DFT results

According to LAK, BaCdPb2 (Amm2) has a density of states within about 0.2 eV of the Fermi level of 0.381 states/eV per atom and a mean Fermi velocity of 6.239 10⁵ m/s.

At the PET-OMat-S (machine-learned potential) level, trigonal ordered MgS₀.₅Se₀.₂₅Te₀.₂₅ (P3m1, trigonal) shows a bulk modulus of 45 GPa.

At the PBEsol level, trigonal Sc-Ta compound ScTa (P3̄m1, trigonal) shows a volume of 19.9 Å³ per atom.

According to PBE+D3(BJ), tetragonal potassium lanthanum tin oxide KLaSn₂O₆ (P4/mmm, tetragonal) (remark: doubtful) has a hole mass (harmonic mean over directions) of 2.136 m_e.

Measurements on FePO4 (P3121) find a = 5.045, c = 11.2 Å (hexagonal) and a density of 3.05 g/cm³ (α). At the PBEsol level, alpha-quartz-type FePO4 (P3121) (remark: not the ground state) shows a lattice constant a of 5.107 Å, a lattice constant c of 11.31 Å, a density of 2.941 g/cm³, a mean distance to the nearest neighbour of 1.595 Å, a shortest distance from P to its first shell of neighbours of 1.542 Å and a longest distance from P to its first shell of neighbours of 1.545 Å.

According to PBE, hexagonal MnNa₆PSi₃ (P6₃mc, hexagonal) has a magnetic moment of 0.00 μB per atom.

At the HSE03 level, orthorhombic cesium copper selenide CsCuSe₂ (Cmcm, orthorhombic) shows a theoretical smallest direct gap of 1.385 eV.

According to PBEsol, tetragonal potassium scandium titanium oxide KScTi₂O₆ (I4̄2m, tetragonal) (at 3 GPa) has an electron effective mass of 1.24 electron masses.

At the r²SCAN level, tetragonal lead tin titanium oxide Pb₂SnTiO₆ (P4mm, tetragonal) shows a hole mass (harmonic mean over directions) of 0.621 m_e.

At the rVV10 level, hexagonal cadmium lead selenide CdPbSe₂ (P6̄m2, hexagonal) shows a theoretical band gap of 0.00 eV.

At the PBE+D3(BJ) level, trigonal ordered InTe₀.₂₅Se₀.₅S₀.₂₅ (P3m1, trigonal) (-3.6% uniaxial strain along [1-100], other dimensions held) shows an energy relative to the unstrained cell of 7.831 meV/atom and a uniaxial stress, positive in tension of -2.373 GPa.

At the MACE-MPA-0 (machine-learned potential) level, tetragonal calcium cobalt nickel arsenide CaCoNiAs₂ (I4̄m2, tetragonal) shows a formation energy of -0.62 eV per atom.

According to GW (G0W0 from PBE), hexagonal As₂Ga₃P (P6₃mc, hexagonal) has a theoretical smallest direct gap of 1.485 eV.

At the PBEsol level, monoclinic strontium hafnium ruthenium oxide Sr₂HfRuO₆ (C2/m, monoclinic) shows a volume of 12.7 Å³ per atom.

At the WC level, cubic Br₃GeRb shows a theoretical smallest direct gap of 0.248 eV.

According to r²SCAN, hexagonal molybdenum carbide MoC (P6₃/mmc, hexagonal) (at 10 GPa) has a volume of 10.2 Å³ per atom.

At the LDA level, hexagonal MoSeTe (P6̄m2, hexagonal) (+2.25% biaxial strain in the (0001) plane) shows an energy relative to the unstrained cell of 13.17 meV/atom and a mean in-plane stress, positive in tension of 4.084 GPa.

According to r²SCAN, monoclinic ordered ZrTa₀.₅Nb₀.₅Si₂ (P2/m, monoclinic) has a density of states within about 0.2 eV of the Fermi level of 0.558 states/eV per atom.

According to rVV10, orthorhombic AlB₂Ga₂N₅ (Imm2, orthorhombic) (-3.6% biaxial strain in the (001) plane) has a volume of 8.7 Å³ per atom.

At the PBE level, HoNiCu5 (Pnma) shows a lattice constant a of 7.990 Å, a lattice constant b of 4.913 Å and a lattice constant c of 10.08 Å.

At the r2SCAN+D3(BJ) level, Se3Cl2 (P21/c) shows a theoretical smallest direct gap of 1.858 eV.

According to PBE, tetragonal ordered Hf₀.₅Zr₀.₅GeO₄ (I4̄, tetragonal) (+1% uniaxial strain along [110]) (remark: doubtful) has a hole mass (harmonic mean over directions) of 1.465 m_e.

Experimentally, Fe3Si (Fm-3m) has a formation enthalpy of -103.2 kJ/mol (298 K, calorimetry by Sommer). According to optB86b-vdW, Fe3Si (P63/mmc) (remark: doubtful: it includes the strain energy of another functional's geometry) has a formation energy of -0.25 eV per atom.

According to LDA, trigonal GaLiSSe (P3m1, trigonal) has a density of states within about 0.2 eV of the Fermi level of 0.200 states/eV per atom.

At the PBE+D3(BJ) level, InGa2BN4 (Cm) (at 10 GPa) shows a volume of 10.4 Å³ per atom.

According to revPBE, NbWAsP3 (Cm) (+2.4% biaxial strain in the (001) plane, other dimensions held) has a density of states within about 0.2 eV of the Fermi level of 0.455 states/eV per atom.

At the PET-OMAD-S (machine-learned potential) level, In8P5As3 (Pm) (+1.6% uniaxial strain along [100]) shows a volume of 26.6 Å³ per atom.

According to PBE+D3(BJ), HgGaSeTe (P-6m2) has a volume of 30.9 Å³ per atom.

According to HSE06, monoclinic MnO₃Sb (C2/c, monoclinic) (spins ferromagnetic) has a largest spin moment on one atom of 3.917 μB.

At the PBE+U level, rhombohedral barium chromium manganese oxide Ba₃CrMn₂O₉ (R3m, rhombohedral) shows a largest spin moment on one atom of 3.080 μB.

According to PBEsol0, tetragonal barium zirconium titanium oxide Ba₃ZrTi₂O₉ (P4/mmm, tetragonal) has a theoretical smallest direct gap of 4.059 eV.

At the LAK level, cubic hafnium selenide HfSe₂ (Fm3̄m, cubic) shows a density of states within about 0.2 eV of the Fermi level of 0.210 states/eV per atom and a mean Fermi velocity of 4.301 10⁵ m/s.